Simulation summary

We ran r2SCAN meta-GGA on TiVO2 (R-3m) and found that its largest atomic moment is 1.99 μB, its magnetisation is 0.29 T and its size of the spin polarisation at Fermi level is 100 %.
When tetragonal MgMn₂Co (P4/mmm) is calculated with DFT (PBE), the largest atomic moment is 3.03 μB, the magnetisation is 1.58 T, the size of the spin polarisation at Fermi level is 17 % and the lead of parallel spins over the best other order is 58 meV per magnetic atom.
We ran r2SCAN meta-GGA on monoclinic KBaRuO₄ (C2/m) and found that its largest atomic moment is 1.34 μB, its magnetisation is 0.00 T and its lead of parallel spins over the best other order is -111.5 meV per magnetic atom.
When CrF2 (monoclinic distorted rutile, P21/c) is measured, the ordered moment is 3.6 μB (for Cr, neutron powder diffraction). We ran r²SCAN+U on monoclinic chromous fluoride (P2₁/c) and found that its largest atomic moment is 3.12 μB, its magnetisation is 1.05 T and its lead of parallel spins over the best other order is 2 meV per magnetic atom.
When trigonal Tl₂MnF₆ (P3̄m1) is calculated with r²SCAN+U (remark: the magnetic order is undecided), the largest atomic moment is 2.51 μB, the magnetisation is 0.25 T and the lead of parallel spins over the best other order is 0.0 meV per magnetic atom.
When monoclinic Cr₂VWO₈ (C2/m) is calculated with r²SCAN+U, the largest atomic moment is 2.39 μB, the magnetisation is 0.66 T and the lead of parallel spins over the best other order is 4 meV per magnetic atom.
When orthorhombic NaCrF₃ (Pnma) is calculated with r²SCAN+U, the largest atomic moment is 3.09 μB, the magnetisation is 0.00 T and the lead of parallel spins over the best other order is -2 meV per magnetic atom.
When EuY3S4 (Pmmm) is calculated with r2SCAN meta-GGA, the largest atomic moment is 6.71 μB, the magnetisation is 0.00 T, the size of the spin polarisation at Fermi level is 0.0 % and the lead of parallel spins over the best other order is -6 meV per magnetic atom.